Computed values

## cubic AlCo (No. 198), ISPIN = 1
DFT (r2SCAN) results
average volume per atom: 12 Å³ per atom

## BaIrAs2 (P21/m)
DFT (r2SCAN) results
average volume per atom: 24 Å³ per atom

## monoclinic Al₃Pt₁₇Fe₁₀ (No. 5)
DFT (r2SCAN) results
average volume per atom: 14 Å³ per atom

## orthorhombic HfCa₂O₄ (No. 55)
DFT (r2SCAN) results
average volume per atom: 13 Å³ per atom

## CsRbTe3 (Cmc21)
r²SCAN+rVV10 results
average volume per atom: 43 Å³ per atom

## tetragonal Be₂RuV (No. 139)
DFT (r2SCAN) results
average volume per atom: 11 Å³ per atom

## rhombohedral WTeO₆ (No. 148)
r²SCAN+U results
average volume per atom: 12 Å³ per atom

## TaNb3Fe4Ru4Al4 (P-43m)
DFT (r2SCAN) results
average volume per atom: 14 Å³ per atom

## monoclinic Cu₃Y₂O₆ (No. 12)
r²SCAN+U results
average volume per atom: 12 Å³ per atom

## monoclinic VNbO₅ (No. 11)
r²SCAN+rVV10 results
average volume per atom: 12 Å³ per atom

## monoclinic WCa₃O₆ (No. 14)
DFT (r2SCAN) results
average volume per atom: 13 Å³ per atom
expt.: volume 12.91 Å³/atom (diffraction)

## rhombohedral PtNa (No. 166)
DFT (r2SCAN) results
average volume per atom: 17 Å³ per atom

## Zr2MoAl3 (P4/mmm)
DFT (r2SCAN) results
average volume per atom: 18 Å³ per atom

## orthorhombic Cu₁₂Sb₃AsS₁₆ (No. 38)
r²SCAN+rVV10 results
average volume per atom: 19 Å³ per atom

## Y4TaN5 (I4)
r²SCAN+rVV10 results
average volume per atom: 14 Å³ per atom

## BaNiSnSe2S2 (P4/nbm)
DFT (r2SCAN) results
average volume per atom: 29 Å³ per atom

## rhombohedral La₂OS (No. 166)
DFT (r2SCAN) results
average volume per atom: 21 Å³ per atom

## tetragonal CoLi₂N (No. 123)
DFT (r2SCAN) results
average volume per atom: 14 Å³ per atom

## rhombohedral Ni₂ScEr₂ (No. 148)
DFT (r2SCAN) results
average volume per atom: 20 Å³ per atom

## cubic MgTl₂O₄ (No. 227)
DFT (r2SCAN) results
average volume per atom: 14 Å³ per atom

## MoCd7As16 (I222)
DFT (r2SCAN) results
average volume per atom: 25 Å³ per atom

## orthorhombic Al₉Cu₂Y₃ (No. 71)
DFT (r2SCAN) results
average volume per atom: 18 Å³ per atom

## olivine-type Al₂BeO₄
DFT (r2SCAN) results
average volume per atom: 8 Å³ per atom
expt.: volume 8.16 Å³/atom (diffraction)

## orthorhombic GaIr₃As₂ (No. 62)
DFT (r2SCAN) results
average volume per atom: 16 Å³ per atom

## cubic Ge₃Ta₄O₁₆ (No. 217)
hybrid DFT (HSE06) results
average volume per atom: 12 Å³ per atom

## Ti9C4O2 (P-3c1)
DFT (r2SCAN) results
average volume per atom: 12 Å³ per atom

## orthorhombic Sc₄O₃N₂ (No. 63)
DFT (r2SCAN) results
average volume per atom: 11 Å³ per atom

## Cu2BeSiTe4 (Pmn21)
r²SCAN+rVV10 results
average volume per atom: 25 Å³ per atom

## FeMoO4Cl (P4/nmm)
r²SCAN+U+rVV10 results
average volume per atom: 16 Å³ per atom
expt.: volume 16.24 Å³/atom (diffraction)

## triclinic V₁₁Gd₁₂O₃₆ (No. 2)
DFT (r2SCAN) results
average volume per atom: 12 Å³ per atom

## tetragonal Al₇RuRe₅ (No. 129)
DFT (PBEsol) results
average volume per atom: 14 Å³ per atom

## orthorhombic IrRu₃Pt₂MgLiO₁₆ (No. 44)
DFT (r2SCAN) results
average volume per atom: 11 Å³ per atom